Simulation summary

[DFT-LDA] Cd6Se5Te (space group P3m1): calculated band gap Eg = 0.00 eV
[sX-LDA] YHfPt₄Ga₂ (space group P6̄m2, hexagonal): near-Fermi-level density of states (DOS, window half-width ≈ 0.2 eV) = 0.450 states/eV per atom
[r2SCAN meta-GGA] W₂VC₃ (space group Cm, monoclinic): mean distance between the vanadium site and the 6 closest atoms = 2.163 Å
[OFR2] Ta₃Pt₂ (space group Fmmm, orthorhombic): near-Fermi-level density of states (DOS, window half-width ≈ 0.4 eV) = 0.761 states/eV per atom
[r2SCAN+D4] BaLa₂ZnTe₅ (space group I4/mcm, tetragonal): V/N = 33.1 A^3/atom
[PET-OMat-S (machine-learned potential)] Ba₂Ga₄Te₃Se₅ (space group Pm, monoclinic): formation enthalpy = -0.97 eV per atom
[PBEsol+SOC] quaternary Heusler VFeCoSi: magnetic moment per atom = 0.48 μ_B/atom [expt.: VFeCoSi (alloy, Fm-3m): saturation moment per atom 0.525 μB (film, 10 K, saturation magnetisation)]
[MS-PBEl] YMgLa2 (space group Fm-3m): V/N = 33.3 A^3/atom